{"compound": "rhombohedral NaIn2BiI6", "space_group": "R3", "system": "Na_In^0 center (site 1 of 2), 30-atom simulation cell", "method": "r²SCAN+rVV10", "computed widest band gap in the vicinity of the Fermi level [eV]": 2.220, "computed HOMO-LUMO gap [eV]": 2.220}
{"compound": "Ba5La3S8", "space_group": "R-3m", "system": "Cs substituting for Ba (site 2 of 3), 1 in 10", "method": "hybrid DFT (HSE06)", "remark": "doubtful: it includes the strain energy of another functional's geometry", "ΔE_sub [eV]": 1.9}
{"compound": "rhombohedral TiSiC2", "space_group": "R3m", "system": "(11-20) face, film thickness 6.3 Å", "method": "DFT-PBEsol", "remark": "doubtful: the cells may differ in a second way, such as a distortion that only some of them made, so their differences needn't come from the stated change", "surface formation energy [J/m²]": 1.9}
{"compound": "hexagonal Sc2N", "space_group": "P63mc", "system": "(11-20) face, film thickness 6.4 Å", "method": "DFT-PBEsol", "work function Φ [eV]": 3.0}
{"compound": "triclinic In3N2P", "space_group": "P1", "system": "O_N center (site 3 of 4), site fraction 1/8", "method": "MS0", "remark": "doubtful: it includes the strain energy of another functional's geometry", "ΔE_sub [eV]": -2.6}
{"compound": "monoclinic K2SrCd2O4", "space_group": "C2/m", "system": "Sr_Cd^0 center, relative to the pure elements, supercell of 27 atoms", "method": "DFT-PBEsol", "defect formation energy [eV]": -2.3}
{"compound": "2H-Si", "method": "HSEsol", "computed widest band gap in the vicinity of the Fermi level [eV]": 0.938, "computed HOMO-LUMO gap [eV]": 0.938, "experimental value": "band gap 1.2 eV (4-layer polytype, optical transmission)"}
{"compound": "tetragonal HfTiMoNi", "space_group": "P4mm", "system": "(110) face, film thickness 11.2 Å", "method": "DFT-PBEsol", "work function Φ [eV]": 4.3}